First-principles data

Task: estimate the DFT-LDA result for orthorhombic Ge8 Lu4 Pd1 in Pmm2.
Answer: density of states N(E) averaged over approximately EF ± 0.4 eV 0.347 states/eV per atom

Q: What does revTPSS give for Sr2HfPbO6 in P4/mmm?
A: The calculated Eg (direct) is 1.498 eV.

Task: estimate the EAM (force field) result for orthorhombic Co7 Cu1 in Cmm2.
Answer: minimum optical phonon frequency ω_min at the Γ point (imaginary modes negative) 128.2 cm-1

Task: estimate the GGA-PBE result for trigonal Al5 Ga1 P6 in P31m (remark: without LO-TO splitting).
Answer: highest phonon wavenumber at q = 0 (without LO–TO splitting) 427 cm-1

Q: What does CHGNet 0.3.0 (machine-learned potential) give for rhombohedral O4 Ta1 Ti1 in R-3m?
A: The cell volume per atom is 10.0 Å3/atom.

Q: What does GGA-PBE give for monoclinic ordered Hf0.25Zr0.75O2 in C2/c?
A: The cell volume per atom is 11.5 Å3/atom.

In experiments on Ba2 Bi1 O6 Sb1 (Fm-3m), the volume is 15.79 Å³/atom (diffraction).
Q: What does r2SCAN meta-GGA give for cubic Ba2 Bi1 O6 Sb1 in Fm-3m?
A: The cell volume per atom is 15.8 Å3/atom.

Task: estimate the PBE+U result for hexagonal Mn2 Mo1 O9 Sr3 in P63/mmc.
Answer: formation energy -2.55 eV atom⁻¹

Task: estimate the PET-OMat-S (machine-learned potential) result for FeGeSi in Cmmm.
Answer: cell volume per atom 13.5 Å3/atom

Q: What does r2SCAN meta-GGA give for tetragonal Ca1 Cu2 O4 in I41/a?
A: The calculated energy band gap is 0.89 eV.

Q: What does GGA-PBE give for CeC in Fm-3m?
A: The calculated energy band gap is 0.00 eV.

Task: estimate the GGA-PBEsol result for orthorhombic Hf1 O5 W1 in Pmn21 (+0.5% (010) biaxial strain).
Answer: E_strain 0.746 meV/atom and mean in-plane normal stress in the tension-positive convention 2.000 GPa

Task: estimate the GGA-PBE result for TaInO2 in P-6m2 (remark: without LO-TO splitting).
Answer: highest phonon wavenumber at q = 0 (without LO–TO splitting) 547 cm-1

Q: What does GGA-PBE give for rhombohedral C5 Pb1 Si4 in R3m (-2.4% (0001) biaxial strain)?
A: The calculated energy band gap is 0.21 eV.

Q: What does PET-OMat-S (machine-learned potential) give for monoclinic As1 S1 Se2 Tl3 in Cm (+2.25% (001) biaxial strain)?
A: The E_strain is 0.927 meV/atom and the mean in-plane normal stress in the tension-positive convention is 0.198 GPa.

Q: What does GGA-PBEsol give for cubic Pt1 Si1 in F-43m (under 12 GPa) (remark: without LO-TO splitting)?
A: The highest phonon wavenumber at q = 0 (without LO–TO splitting) is 415 cm-1.

Task: estimate the GGA-PBE result for monoclinic ordered PtNiGe0.5Si1.5 in Pm (-1.6% (010) biaxial strain).
Answer: density of states N(E) averaged over approximately EF ± 0.2 eV 0.261 states/eV per atom

Task: estimate the GGA-PBE result for Hf2ZrN2 in R-3m (+1.2% biaxial strain in the (10-10) plane).
Answer: strain along the (10-10) plane normal -0.688 %

Task: estimate the SevenNet-0 (machine-learned potential) result for hexagonal C2 Hf3 in P63/mmc (under 8 GPa).
Answer: cell volume per atom 14.8 Å3/atom

Task: estimate the DFT-LDA result for monoclinic Fe1 Ni1 S4 in P2/m (+0.5% [100] uniaxial strain).
Answer: density of states N(E) averaged over approximately EF ± 0.2 eV 0.554 states/eV per atom, E_strain 0.190 meV/atom and uniaxial stress (tension positive) 1.041 GPa

In the lab, BaTiO3 (Pm-3m) shows a band gap of 3.41 eV (thermal gap from high-temperature equilibrium conductivity (above 600 C), conductivity minimum vs PO2).
Q: What does DFT-LDA give for cubic BaTiO3?
A: The calculated Eg (direct) is 1.863 eV.

Task: estimate the r2SCAN meta-GGA result for trigonal Cd6 S1 Se3 Te2 in P3m1.
Answer: length of lattice vector a 4.410 Å, c 21.62 Å, mass per unit volume 5.467 g/cc and mean nearest-neighbour distance 2.663 Å

Q: What does r2SCAN+rVV10 give for trigonal Ga2 Ge2 Te5 in P-3m1 (+1% (0001) biaxial strain)?
A: The strain along the (0001) plane normal is -0.920 %.

As measured, Ge2Sb2Te5 (P-3m1) has an optical gap of 0.5 eV (hexagonal).
Q: What does DFT-LDA give for hexagonal Ge2Sb2Te5 in P-3m1?
A: The calculated energy band gap is 0.27 eV.